Calculated properties

Calculations on Mg substituting for Zn in wurtzite ZnTe in P63mc (1 in 18) with PBEsol0 yield a calculated widest gap near the Fermi level of 2.843 eV and a calculated gap between filled and empty levels of 2.843 eV. As measured, ZnTe (P63mc) has a band gap of 2.3 eV (nanostructure, micro-photoluminescence of single nanowires at room temperature).
With HSE06, we obtain for Zn substituting for Bi (site 2 of 2) in Sr2Bi2O5 in P21/m (1 in 8) a calculated widest gap near the Fermi level of 2.088 eV, a calculated gap between filled and empty levels of 1.393 eV, a net spin moment of the cell of 1 μB and a largest spin moment on one atom of 0.442 μB.
With HSE06, we obtain for IrGeSe in P-1 a calculated widest gap near the Fermi level of 1.441 eV and a calculated gap between filled and empty levels of 1.441 eV.
With optB86b-vdW, we obtain for Mg2Pb5S5Se2 in Cm a calculated widest gap near the Fermi level of 0.236 eV and a calculated gap between filled and empty levels of 0.236 eV.
With r²SCAN, we obtain for a Se_I center (next to 2 In, 3 Rb and 1 Tl) in Rb2TlInI4 in P2/m (1 out of 16) a calculated widest gap near the Fermi level of 2.018 eV and a calculated gap between filled and empty levels of 0.291 eV.
With GAM, we obtain for Na2HOBr in P21/m a calculated widest gap near the Fermi level of 3.565 eV and a calculated gap between filled and empty levels of 3.565 eV.
With DD-PBE0, we obtain for high-pressure δ-V2O5 a calculated widest gap near the Fermi level of 2.349 eV and a calculated gap between filled and empty levels of 2.349 eV. In the lab, V2O5 (orthorhombic alpha-V2O5, Pmmn) shows an optical gap of 2.47 eV (powder, UV-Vis absorption).
With HSE06, we obtain for In7GaP8 in Fmm2 a calculated widest gap near the Fermi level of 1.490 eV and a calculated gap between filled and empty levels of 1.490 eV.